D023 Al₃Ti by optB88-vdW => volume 16 Å³ per atom
rhombohedral GeSc₂Se₂Te₂ (R3̄m) by DFT-LDA => volume 27 Å³ per atom
cubic Br₃CsPb, +1.5% (111) biaxial strain by DFT (PBEsol) => volume 41 Å³ per atom [measured: unstrained Br3CsPb (Pm-3m): volume = 40.45 Å³/atom (diffraction)]
trigonal F₆HfLi₂ (P3̄1m) by DFT (PBEsol) => volume 11 Å³ per atom [measured: volume = 11.06 Å³/atom (293 K, diffraction)]
cubic Ag (Fm3̄m) by PBEsol+SOC => volume 17 Å³ per atom [measured: volume = 17.05 Å³/atom (293 K, diffraction)]
tetragonal InLiS₄Zn₂ (I4̄2m), pressurized to 0.5 GPa by r2SCAN meta-GGA => volume 21 Å³ per atom
rhombohedral I₂Mg (R3̄m), -0.8% (0001) biaxial strain by PBE+D4 => volume 33 Å³ per atom [measured: unstrained I2Mg (P-3m1): volume = 34.18 Å³/atom (150 K, diffraction)]
monoclinic Ge₄Ni₂PdRu (Pm) by r2SCAN meta-GGA => volume 14 Å³ per atom
delta-NTi, uniaxial strain ∥ [110]: -0.5% by MEAM (force field) => volume 10 Å³ per atom [measured: unstrained NTi (Fm-3m): volume = 9.51 Å³/atom (diffraction)]
tetragonal Al₂BaO₆Sn (P4/mmm) by r2SCAN meta-GGA => volume 11 Å³ per atom
hexagonal CrN₂Ti (P6̄m2), pressurized to 4 GPa by DFT-LDA => volume 8 Å³ per atom
tetragonal GeO₂Sn (P4/nmm) by rev-vdW-DF2 => volume 16 Å³ per atom